SnGeSe2, freestanding sheet, under an in-plane biaxial strain of +1.2%; DFT (PBE); elastic strain energy: 1.673 meV/atom; avg. in-plane σ2D (tension > 0): 0.535 N/m
matlockite PbFCl; DFT (PBE); V/N: 21.1 A^3/atom [experiment: volume 20.31 Å³/atom (diffraction)]
Zn5SSe2Te2 (Imm2), ε_[100] = -1.6%, uniaxial; r2SCAN meta-GGA; lattice parameter a: 4.042 Å; b: 4.109 Å; unit cell dimension c: 29.03 Å; calculated density: 5.318 g/cc; average nearest-neighbor distance ⟨dNN⟩: 2.468 Å; shortest center-to-vertex distance in the Te coordination polyhedron: 2.596 Å
rutile tin dioxide; LAK; conduction-band effective mass: 0.22 m0 [experiment: electron mass 0.3 m_e (density-of-states)]
hexagonal Mg2Ni (P6222); MACE-MPA-0 (machine-learned potential); V/N: 17.3 A^3/atom [experiment: volume 17.17 Å³/atom (diffraction)]
InGaN2 (Pna2_1); DFT (PBE); V/N: 13.7 A^3/atom
W2O3S3 (Cmm2), ε_[010] = -0.5%, uniaxial; PBE+D3(BJ); lattice parameter a: 7.164 Å; b: 9.037 Å; unit cell dimension c: 5.592 Å; calculated density: 4.696 g/cc; average nearest-neighbor distance ⟨dNN⟩: 1.985 Å; shortest center-to-vertex distance in the W coordination polyhedron: 1.710 Å
AuTlSe2 (I-4m2), +0.5% biaxial strain in the (001) plane; r2SCAN meta-GGA; lattice parameter a: 3.795 Å; unit cell dimension c: 14.43 Å; calculated density: 8.936 g/cc; average nearest-neighbor distance ⟨dNN⟩: 2.719 Å; shortest center-to-vertex distance in the Se coordination polyhedron: 2.519 Å; first-shell Se bond distance (max.): 2.519 Å
WNi (P4/mmm), +1.6% equibiaxial strain in (001); DFT (PBEsol) (remark: without LO-TO splitting); ω_max(Γ): 212 1/cm
CuPt-ordered InGaSb2, +2% biaxial (11-20) strain at constant perpendicular cell length; WC; mean density of states in a window of roughly ±0.2 eV centred on EF: 0.026 states/eV per atom
ScAlN2 (P4/mmm), +0.8% equibiaxial strain in (100); PBE+D2; V/N: 10.2 A^3/atom
MgZnSe2 (R3m); DFT (PBEsol); heat of formation: -0.93 eV atom⁻¹
wurtzite SiGe (P6_3mc); GFN1-xTB (tight binding); V/N: 23.2 A^3/atom
Mg3Li2Au (P-3m1), +0.75% equibiaxial strain in (10-10); RPBE; V/N: 19.2 A^3/atom
γ′-Fe4C; DFT (PBE); V/N: 10.8 A^3/atom
Ti2RhAl (P4/mmm); DFT (PBE); V/N: 15.6 A^3/atom
LaAsTe3 (P2_1/m); PET-MAD-S 1.6 (machine-learned potential); heat of formation: -0.90 eV atom⁻¹
rock salt scandium arsenide (Fm-3m); DFT-LDA (remark: without LO-TO splitting); ω_max(Γ): 254 1/cm
Sc2AlGaN4 (P-1), P-1 ordering, 60% unlike pairs; PET-OMat-S (machine-learned potential); V/N: 10.4 A^3/atom
yavapaiite-type BaMoP2O8, ε_[001] = -2%, uniaxial; DFT-LDA; largest on-site spin moment: 1.541 μB [experiment: BaMoP2O8 (C2/m): ordered moment 1.42 μB (for Mo, with a calculated covalent form factor, at 1.5 K, by neutron diffraction, on a powder)]
Ruddlesden-Popper strontium orthostannate (I4/mmm); GW (G₀W₀@PBE); theoretical E_gap: 4.20 eV [experiment: Sr2SnO4 (Cmce): optical gap 4.6 eV (roughly, at an unstated temperature, by optical absorption)]
HfTiN2 (P4/mmm), +1.5% equibiaxial strain in (001); LAK (remark: doubtful); elastic strain energy: 8.536 meV/atom
KCuO (I4/mmm); DFT (PBEsol) (remark: doubtful); hole effective mass mh* harmonically averaged over directions: 4.148 m0
hafnium carbide (P6_3/mmc), lattice fixed to that of HfN; rev-vdW-DF2; theoretical E_gap: 0.00 eV